Task: estimate the DFT-LDA result for full-Heusler VRu₂Si (at 7.5 GPa) (remark: not the ground state).
Answer: electronic density of states near the Fermi level (within about 0.2 eV) 1.017 states/eV per atom, mean carrier speed at the Fermi energy 1.944 10⁵ m/s, spin polarization P close to the Fermi level 37.69 % and maximum site-projected spin moment 0.499 μB

Task: estimate the r2SCAN+SOC result for MoCu (P6₃/mmc).
Answer: electronic density of states near the Fermi level (within about 0.2 eV) 1.127 states/eV per atom and mean carrier speed at the Fermi energy 2.635 10⁵ m/s

Q: What does HSE give for Bi₂In₂S₅O (P1) (-2.25% (010) biaxial strain)?
A: The calculated lowest direct band-gap energy E_dir is 2.373 eV.

Q: What does PBEsol+D4 give for carbon monoxide (CO) (Pnma) (remark: doubtful: it relaxed to a cell whose proportions differ from the given one's by over 8%; without LO-TO splitting)?
A: The highest-frequency Γ mode without LO–TO splitting is 2142 cm-1.
As measured, CO (P213) has a highest zone-centre phonon of 2139 cm⁻¹ (Raman scattering).

Q: What does EAM (force field) give for WPdNi2 (I-4m2)?
A: The lowest Γ-point phonon frequency excluding acoustic modes (imaginary reported as negative) is 125.1 cm-1.

Task: estimate the GGA-PBEsol result for half-Heusler NbRuSb (F-43m) (-2.4% biaxial strain in the (001) plane).
Answer: total energy per atom referenced to zero strain 20.69 meV per atom and avg. in-plane stress (+ = tension) -7.168 GPa

Task: estimate the r²SCAN result for Pb₃Sn₃Se₂Te₄ (C2/m) (remark: doubtful).
Answer: average electron effective mass 0.14 m_e

Q: What does TASK give for InAlO₃ (R3̄) (keeping the GaAlO₃ lattice)?
A: The calculated band-gap energy is 5.36 eV.

Q: What does r2SCAN+rVV10 give for ZrNiCu₄ (F4̄3m)?
A: The V/N is 12.8 A^3/atom.

Task: estimate the optPBE-vdW result for IrSF (P3m1) (at 4 GPa).
Answer: V/N 15.1 A^3/atom

Task: estimate the HSE result for Ba₂CrNbSO₅ (I4mm) (remark: not the ground state).
Answer: calculated band-gap energy 2.41 eV

Q: What does PET-OMAD-S (machine-learned potential) give for CsAlSe3 (Cc) (remark: without LO-TO splitting)?
A: The highest-frequency Γ mode without LO–TO splitting is 392 cm-1.

Q: What does HISS give for Ti₃Zn₂Ga (P4/mmm) (+1.5% equibiaxial strain in (001), other strain components zero)?
A: The lowest Γ-point phonon frequency excluding acoustic modes (imaginary reported as negative) is 100.1 cm-1.

Task: estimate the PET-OMat-S (machine-learned potential) result for K6O2S (P-31m) (remark: without LO-TO splitting).
Answer: highest-frequency Γ mode without LO–TO splitting 277 cm-1

Task: estimate the DFT-LDA result for ordered ZnS₀.₇₅Te₀.₂₅ (P3m1) (remark: doubtful: it includes the strain energy of another functional's geometry).
Answer: heat of formation -0.71 eV/atom

Task: estimate the DSH+SOC result for NaAuBaSe2 (P2/c) (on the lattice of NaAuPbSe2).
Answer: calculated lowest direct band-gap energy E_dir 3.720 eV

Q: What does r²SCAN give for Y3Zn2Ga (P-3m1)?
A: The phonon contribution to the basal-plane electrical resistivity at 300 K is 43.10 μΩ-cm, the phonon-limited resistivity along the c axis at 300 K is 47.89 μΩ-cm, the total EPC strength λ is 0.401 and the electronic MFP λ_e (T = 300 K) is 4.338 nm.

Q: What does DFT-LDA give for Rh₂CoSb (I4/mmm) (remark: doubtful: it includes the strain energy of another functional's geometry)?
A: The heat of formation is -0.13 eV/atom.

Q: What does PET-MAD-S 1.6 (machine-learned potential) give for PbZn3S2Se2 (Pm) (remark: without LO-TO splitting)?
A: The highest-frequency Γ mode without LO–TO splitting is 320 cm-1.

Task: estimate the r²SCAN result for Sr3BaS4 (Pm-3m).
Answer: lowest Γ-point phonon frequency excluding acoustic modes (imaginary reported as negative) 73.28 cm-1, relative permittivity ε_r (electronic contribution, averaged over directions) 4.305, static refractive index n(0) averaged over directions 2.075 and double refraction (n_e − n_o) 0.000

Q: What does non-SCC DFTB (tight binding) give for boron nitride (BN) (F4̄3m) (uniaxially strained by +2% along [001], zero transverse strain)?
A: The total energy per atom referenced to zero strain is 4.923 meV per atom and the uniaxial stress σ (positive in tension) is 12.26 GPa.

Q: What does GGA-PBEsol give for FeCo₂Ga₃ (P4/mmm)?
A: The lowest Γ-point phonon frequency excluding acoustic modes (imaginary reported as negative) is 127.5 cm-1.

Q: What does PET-MAD-S 1.6 (machine-learned potential) give for Pd₃Cu (P6₃/mmc)?
A: The V/N is 14.2 A^3/atom.

Q: What does r²SCAN give for HfPd₂Ag (I4/mmm) (keeping the HfPd₂Cu lattice) (remark: without LO-TO splitting)?
A: The highest-frequency Γ mode without LO–TO splitting is 211 cm-1.

Q: What does r²SCAN give for CuNbO₃ (C2/m) (+2.4% (001) biaxial strain)?
A: The V/N is 14.3 A^3/atom.
As measured, unstrained CuNbO3 (C2/m) has a volume of 13.54 Å³/atom (diffraction).

Q: What does r²SCAN give for Li₄AgAu₃Te₄ (C2/m) (remark: doubtful: it relaxed to a cell whose proportions differ from the given one's by over 8%)?
A: The heat of formation is -0.56 eV/atom.

Task: estimate the PET-OMAD-S (machine-learned potential) result for InGa4AsN3Sb (Cm).
Answer: G_Hill 45.77 GPa, Young's modulus (Voigt–Reuss–Hill average) 118.9 GPa, maximum phonon frequency at Γ (simulation cell) 563.1 cm-1, mixing energy relative to InGa₄As₄Sb and InGa₄N₄Sb in the Cm structure 96.80 meV per atom, ν_VRH 0.299 and polycrystalline longitudinal sound velocity 5.039 km/s

Q: What does HSE give for Ba₂Ca₂As₂O (I4/mmm)?
A: The calculated lowest direct band-gap energy E_dir is 1.144 eV.

Q: What does GW (G₀W₀@r2SCAN) give for Al5P3AsSb (R3m)?
A: The calculated band-gap energy is 1.04 eV.

Task: estimate the GFN1-xTB (tight binding) result for ordered Sn₀.₄Si₀.₁Ge₀.₅ (Imm2) (-1% (010) biaxial strain).
Answer: total energy per atom referenced to zero strain 1.191 meV per atom and avg. in-plane stress (+ = tension) -0.732 GPa

Task: estimate the r2SCAN+rVV10 result for TiZrCu (I4mm).
Answer: electronic density of states near the Fermi level (within about 0.2 eV) 0.564 states/eV per atom and mean carrier speed at the Fermi energy 3.489 10⁵ m/s

Q: What does SevenNet-0 (machine-learned potential) give for BiAgSeS (P3m1) (on the lattice of YAgSeS) (remark: without LO-TO splitting)?
A: The highest-frequency Γ mode without LO–TO splitting is 297 cm-1.